Within EAM (force field), Fe3Cu4 (space group R3, #146) (remark: without LO-TO splitting) is found to have a highest zone-center phonon frequency of 253 cm⁻¹.
Within PBEsol, La4InGa3O12 (space group P-1, #2) is found to have a volume of 12.3 Å³ per atom.
Within PBEsol, In3Ga2BAs6 (space group P3m1, #156) is found to have a formation energy of -0.03 eV per atom.
RhNi2Pt2 (space group C2/m, #12) was studied in PBEsol, where its net magnetic moment equals 0.40 μB per atom.
L10 VRh (P = 6 GPa) was studied in rMS-RPBEl, where its volume equals 13.2 Å³ per atom. In the lab, VRh (P4/mmm) at ambient pressure shows a volume of 13.58 Å³/atom (diffraction).
A two-dimensional (2D) nanosheet of arsenic telluride was studied in r²SCAN, where its theoretical smallest direct gap equals 0.844 eV.
Zr4ZnC2Bi (space group P-6m2, #187) ((10-10) biaxial strain, ε = -1%) was studied in r²SCAN, where its density of states within about 0.2 eV of the Fermi level equals 0.525 states/eV per atom, its energy relative to the unstrained cell equals 2.417 meV/atom and its mean in-plane stress, positive in tension equals -2.166 GPa.
Y3Pd2Mg7 (space group R-3m) was studied in MACE-MPA-0 (machine-learned potential), where its volume equals 23.3 Å³ per atom.
Ca4N2Se (space group Cmcm, #63) was studied in r2SCAN50, where its theoretical band gap equals 4.14 eV.
Within PBEsol, InAl2P3 (space group C2/m, #12) (remark: doubtful) is found to have a hole mass (harmonic mean over directions) of 0.330 m_e.
Within HSE12s, TaPtNi2 (space group P4/mmm, #123) is found to have an elastic Debye temperature of 345.5 K.
CsRbCu2F6 (space group I422, #97) (P = 4 GPa) was studied in PBEsol, where its lattice constant a equals 5.857 Å, its lattice constant c equals 7.935 Å, its density equals 5.606 g/cm³ and its mean distance to the nearest neighbour equals 2.107 Å.